Computed values

When H5 Rh1 Sr2 (I4mm) is calculated with HSE, the calculated minimum vertical band gap is 1.239 eV.
We ran HSE on CdAl2SiO6 (R3) and found that its calculated minimum vertical band gap is 5.469 eV.
When gold(III) chloride (P21/c) is calculated with rev-vdW-DF2, the calculated minimum vertical band gap is 1.118 eV.
We ran SCAN on O6 Se1 Sr1 Zr1 (P312) and found that its calculated minimum vertical band gap is 2.645 eV.
We ran HSE06+D3(BJ) on C8H5BrN2O6 (P-1) and found that its calculated minimum vertical band gap is 3.668 eV.
We ran evGW0@r2SCAN on ordered Hf0.75Zr0.25S1.25Se0.75 (P3m1) and found that its calculated minimum vertical band gap is 1.992 eV.
When ordered Ba0.75Ca0.25Te (P4/mmm) is calculated with HSE, the calculated minimum vertical band gap is 2.236 eV, the Voigt–Reuss–Hill shear modulus is 18.60 GPa, the E_VRH is 46.69 GPa, the C11 is 54.65 GPa, the C12 is 29.09 GPa and the C13 is 10.86 GPa.
We ran optB88-vdW on ordered BiYTe1.5S1.5 (Pm) and found that its calculated minimum vertical band gap is 0.760 eV.
We ran r²SCAN on Hg3 Pb2 S2 Te3 (Cm) (on the lattice of Cd2Hg3S2Te3) and found that its calculated minimum vertical band gap is 0.607 eV.
When C4H12F4O2S2Sn2 (P-1) (at 3 GPa) is calculated with r2SCAN+D3(BJ)-ATM, the calculated minimum vertical band gap is 4.426 eV.
We ran r2SCAN+rVV10 on Lu2O3 (Cmcm) (-3% biaxial strain in the (010) plane) and found that its calculated minimum vertical band gap is 2.796 eV. In experiments on unstrained Lu2O3 (Ia-3), the band gap is 5.5 eV (optical edge).
We ran GGA-PBEsol on hexagonal InGaO3 (+1.12% shear strain between [11-20] and [0001]) and found that its calculated minimum vertical band gap is 1.806 eV. In experiments on unstrained InGaO3 (β-Ga2O3 type, C2/m), the band gap is 3.3 eV (approximate).